First-principles data

NaCl-type HfC / DFT (LDA) (remark: without LO-TO splitting) / top zone-centre optical mode 461 cm-1
tetragonal TiBaO3 (P4mm), (001) in-plane biaxial strain of +0.75% / PET-OMAD-S (machine-learned potential) (remark: without LO-TO splitting) / top zone-centre optical mode 507 cm-1 [experiment: unstrained TiBaO3 (P4mm): highest zone-centre phonon 515 cm⁻¹ (single crystal, Raman)]